Calculated properties

| crystal | symmetry | case | method | remark | highest-frequency Γ mode without LO–TO splitting [cm-1] | expt. |
|---|---|---|---|---|---|---|
| IrO2 | - | nanosheet, +1% in-plane biaxial strain | DFT (PBEsol) | without LO-TO splitting | 548 | - |
| wurtzite ZnO | P63mc | -1.6% uniaxial strain along [1-100] | r²SCAN+D3(BJ)-ATM | without LO-TO splitting | 555 | unstrained ZnO (P63mc): highest zone-centre phonon 551.7 cm⁻¹ (single crystal, 10 K, inelastic neutron scattering) |
| β-Sn | I41/amd, #141 | uniaxially strained by -1.6% along [110] | GFN1-xTB (tight binding) | without LO-TO splitting | 212 | Sn (β-Sn, I41/amd): highest zone-centre phonon 126.6 cm⁻¹ (Γ5 mode, zero-pressure value of fit to pressure data, Raman spectroscopy) |
| Co2HfSi2 | I4/mmm, #139 | uniaxially strained by +2.4% along [001] | PET-OMAD-S (machine-learned potential) | without LO-TO splitting | 504 | - |
| hcp Mg | - | -3.6% biaxial strain parallel to (11-20), zero out-of-plane strain | MEAM (force field) | without LO-TO splitting | 290 | unstrained Mg (hcp, P63/mmc): highest zone-centre phonon 7.23 THz, or 241 cm⁻¹ (290 K, Γ3+ mode, from force-constant fit to measured phonon data) |
| WMo2 | P-3m1, #164 | +3.6% isotropic strain within the (0001) plane | PET-OMat-S (machine-learned potential) | without LO-TO splitting | 202 | - |
| NiAs-type MnSe | P63/mmc, #194 | uniaxial ε_[1-100] = +1%, ε⊥ = 0 | PET-OMat-S (machine-learned potential) | without LO-TO splitting | 187 | - |
| TiNb2N3 | Immm | - | MACE-MPA-0 (machine-learned potential) | without LO-TO splitting | 505 | - |
| Au2CuIn | P4/mmm, #123 | - | PET-MAD-S 1.6 (machine-learned potential) | without LO-TO splitting | 154 | - |
| full-Heusler VFe2Al | - | - | r2SCAN meta-GGA | without LO-TO splitting | 394 | - |
| VNbN2 | P-3m1, #164 | - | MACE-MPA-0 (machine-learned potential) | without LO-TO splitting | 482 | - |
| Cd2BeSSe2 | I-4m2, #119 | - | DFT (PBE) | without LO-TO splitting | 471 | - |
| FeCoMnNi | Pmmm, #47 | - | PET-OMat-S (machine-learned potential) | without LO-TO splitting | 286 | - |
| HfZr3Se8 | P-3m1 | +1.6% biaxial strain in the (0001) plane | optB88-vdW | without LO-TO splitting | 241 | - |
| ZnHgSeTe | P3m1, #156 | - | PET-OMat-S (machine-learned potential) | without LO-TO splitting | 162 | - |
| ZrVN2 | P3m1, #156 | same cell size and shape as NbVN2 | PET-OMAD-S (machine-learned potential) | without LO-TO splitting | 622 | - |